{"compound": "NbTiSb", "space_group": "Pnma", "method": "HSEsol+SOC", "computed band-gap energy [eV]": 0.00}
{"compound": "SnPb₂S₃", "space_group": "Amm2", "system": "-1.5% strain along the [001] axis, no transverse cell relaxation", "method": "r2SCAN+rVV10", "computed band-gap energy [eV]": 0.96}
{"compound": "C2H3N", "space_group": "P21/c", "system": "at 1.5 GPa", "method": "r2SCAN+D3(BJ)-ATM", "computed band-gap energy [eV]": 6.82}
{"compound": "In₃CuP₂Te₂", "space_group": "P4̄m2", "method": "TASK", "computed band-gap energy [eV]": 0.77}
{"compound": "SnSi₅C₂", "space_group": "Pmm2", "system": "+3.6% shear deformation between [010] and [100]", "method": "vdW-DF-cx", "computed band-gap energy [eV]": 0.00}
{"compound": "Zn₂MgO₃", "space_group": "P3̄m1", "experimental value": "Zn2MgO3 (alloy, P63mc): band gap = 3.99 eV (film, optical transmission)", "method": "DD-r2SCANH", "computed band-gap energy [eV]": 4.22}
{"compound": "Co₃GeTe₄", "space_group": "I4̄2m", "system": "without spin polarization", "method": "HSE06", "remark": "doubtful: it relaxed to a cell whose proportions differ from the given one's by over 8%", "computed band-gap energy [eV]": 0.00}
{"compound": "HfAu₂Cs₂Se₄", "space_group": "C222", "system": "lattice fixed to that of Cs₂Ag₂HfSe₄", "method": "DD-RSH-CAM", "computed band-gap energy [eV]": 2.32}
{"compound": "ZnCdSe₂", "space_group": "P3m1", "experimental value": "ZnCdSe2 (alloy, F-43m): band gap = 2.1 eV (experimental value quoted from Adachi's 2009 compilation)", "method": "HSE06@PBE", "computed band-gap energy [eV]": 1.55}
{"compound": "disilver dimolybdate", "space_group": "P1̄", "system": "(100) in-plane biaxial strain of -1%", "experimental value": "unstrained Ag2Mo2O7 (P-1): band gap = 2.63 eV (diffuse reflectance)", "method": "GW (G₀W₀@r2SCAN)", "computed band-gap energy [eV]": 3.62}
{"compound": "low cristobalite (silicon(IV) oxide)", "experimental value": "SiO2 (phase not stated): band gap = 8.6 eV", "method": "evGW0@r2SCAN", "computed band-gap energy [eV]": 9.24}
{"compound": "VZr₂Si₂", "space_group": "P4/mbm", "method": "PBEsol+DMFT", "computed band-gap energy [eV]": 0.00}